{"formula": "stannite Cu2CdGeSe4", "sg": "I-42m", "xc": "HSE06 hybrid DFT", "computed band gap [eV]": 0.8, "experimental value": "band gap = 1.29 eV (300 K)"}
{"formula": "Ag2NO3Cl", "sg": "Pnma, orthorhombic", "xc": "HSE06 hybrid DFT", "computed band gap [eV]": 3.2}
{"formula": "SnAlMg6", "sg": "P4/mmm, tetragonal", "xc": "r2SCAN meta-GGA", "computed band gap [eV]": 0.0}
{"formula": "dipotassium pentafluoroaluminate", "sg": "P4/mmm, tetragonal", "xc": "HSE06 hybrid DFT", "computed band gap [eV]": 8.7}
{"formula": "FeMgP2O7", "sg": "P-1, triclinic", "xc": "HSE06 hybrid DFT", "computed band gap [eV]": 4.3}
{"formula": "Al2Au2SeS3", "sg": "C2, monoclinic", "xc": "HSE06 hybrid DFT", "computed band gap [eV]": 2.7}
{"formula": "CuKRbF6", "sg": "P312, trigonal", "xc": "HSE06 hybrid DFT", "computed band gap [eV]": 2.1}
{"formula": "C4H7BF2N2O2", "sg": "P21/c, monoclinic", "xc": "HSE06 hybrid DFT", "computed band gap [eV]": 4.3}